{"compound": "sodium lutetium bismuth oxide NaLuBi₂O₆", "space_group": "R3", "method": "AK13", "mean electron effective mass [m_e]": 0.61}
{"compound": "ordered K₀.₅Na₀.₅AgC₂N₂", "space_group": "P2/m", "system": "at 8 gigapascals", "method": "DFT-r2SCAN", "remark": "without LO-TO splitting", "highest zone-center phonon frequency [cm-1]": 2228}
{"compound": "magnesium arsenide MgAs₂", "space_group": "Pna2₁", "method": "DFT-r2SCAN", "hole mass (harmonic mean over directions) [m_e]": 0.876}
{"compound": "Ca2Zr3O8", "space_group": "C2/m", "method": "DFT-PBEsol", "formation energy [eV/atom]": -3.37}
{"compound": "platinum phosphide Pt₃P₂", "space_group": "P4̄m2", "method": "DFT-HSE06", "volume [Å³/atom]": 15.4}
{"compound": "CsAuCdSe2", "space_group": "Cmme", "method": "PET-OMAD-S (machine-learned potential)", "lowest optical phonon at the zone centre (negative if imaginary) [cm⁻¹]": 29.62}
{"compound": "ordered Ag₂PtIn₀.₅Al₀.₅", "space_group": "P6̄m2", "method": "r2SCAN+SOC", "formation energy [eV/atom]": -0.19}
{"compound": "Cd4SSe2Te", "space_group": "R3m", "system": "+2% biaxial strain in the (10-10) plane", "method": "DFT-r2SCAN", "calculated smallest direct gap [eV]": 0.211}
{"compound": "strontium zinc nitride SrZn₂N₂", "space_group": "P3̄m1", "method": "RPA@r2SCAN", "formation energy [eV/atom]": -0.43}
{"compound": "TiAl₂ intermetallic", "space_group": "Cmmm", "system": "[100]–[001] shear strain: +6.75%", "method": "DFT-PBEsol", "lowest optical phonon at the zone centre (negative if imaginary) [cm⁻¹]": 216.3}
{"compound": "GaSb", "space_group": "R-3m", "system": "-2% uniaxial strain along [0001]", "method": "DFT-r2SCAN", "lattice constant a [Å]": 4.362, "lattice constant c [Å]": 20.92, "density [g/cm³]": 5.534, "mean distance to the nearest neighbour [Å]": 2.550, "shortest distance from Ga to its first shell of neighbours [Å]": 2.437, "longest distance from Ga to its first shell of neighbours [Å]": 2.663, "experiment": "unstrained GaSb (F-43m): density 5.6137 g/cm³ (single crystal, 298 K)"}
{"compound": "Ba5SSe4", "space_group": "Immm", "method": "DFT-PBEsol", "lowest optical phonon at the zone centre (negative if imaginary) [cm⁻¹]": 49.47, "mean electronic relative permittivity": 5.400, "long-wavelength refractive index (mean over directions)": 2.324}
{"compound": "ZnGaAlS₂O₂", "space_group": "C2", "method": "DFT-PBEsol", "hole mass (harmonic mean over directions) [m_e]": 0.645, "shear modulus (Hill average) [GPa]": 33.49, "Young's modulus (Hill average) [GPa]": 86.38, "highest zone-centre vibration of the computed cell [cm⁻¹]": 686.2, "energy of mixing from ZnGaAlS4 and ZnGaAlO4 in the I-4 structure [meV/atom]": 67.02, "Poisson's ratio (Hill average)": 0.289}
{"compound": "titanium vanadium carbide TiV₃C₄", "space_group": "Pmm2", "method": "GFN1-xTB (tight binding)", "lowest optical phonon at the zone centre (negative if imaginary) [cm⁻¹]": 86.24}
{"compound": "Ir", "system": "(111) biaxial strain, ε = -1.6%", "method": "PET-OMAD-S (machine-learned potential)", "volume [Å³/atom]": 13.7, "experiment": "unstrained Ir (Fm-3m): volume 14.15 Å³/atom (diffraction)"}
{"compound": "B2NP", "space_group": "P-4m2", "system": "+2.4% biaxial strain in the (110) plane", "method": "GFN1-xTB (tight binding)", "calculated band gap [eV]": 2.21}
{"compound": "barium indium oxide Ba₃In₂O₆", "space_group": "I4/mmm", "system": "(110) biaxial strain, ε = +1%", "method": "DFT-PBEsol", "volume [Å³/atom]": 17.3, "experiment": "unstrained Ba3In2O6 (I4/mmm): volume 17.33 Å³/atom (diffraction)"}
{"compound": "ordered Cd₀.₂₅Hg₀.₅Zn₀.₂₅Te₀.₂₅S₀.₇₅", "space_group": "Amm2", "method": "Stillinger-Weber (force field)", "bulk modulus [GPa]": 65}
{"compound": "Al₃BP₂As₂", "space_group": "Pmm2", "method": "DFT-PBEsol", "longitudinal speed of sound in a polycrystal [km/s]": 6.904, "transverse speed of sound in a polycrystal [km/s]": 3.891, "elastic Debye temperature [K]": 481.1}
{"compound": "BTe", "space_group": "P3̄m1", "method": "HSE06+D3(BJ)", "calculated band gap [eV]": 2.28}
{"compound": "Ga4AlP3As2", "space_group": "R3m", "method": "DFT-PBEsol", "remark": "without LO-TO splitting", "highest zone-center phonon frequency [cm-1]": 439}
{"compound": "potassium lithium cadmium selenide KLiCdSe₂", "space_group": "P3m1", "method": "DFT-r2SCAN", "hole mass (harmonic mean over directions) [m_e]": 0.598}
{"compound": "RbPBr₆", "space_group": "C2/m", "system": "+3% (001) biaxial strain, out-of-plane dimension fixed", "method": "DFT-HSE06", "lowest optical phonon at the zone centre (negative if imaginary) [cm⁻¹]": 17.10}
{"compound": "ordered ZnS₀.₄Se₀.₂Te₀.₄", "space_group": "R3m", "method": "AK13", "hole mass (harmonic mean over directions) [m_e]": 0.417}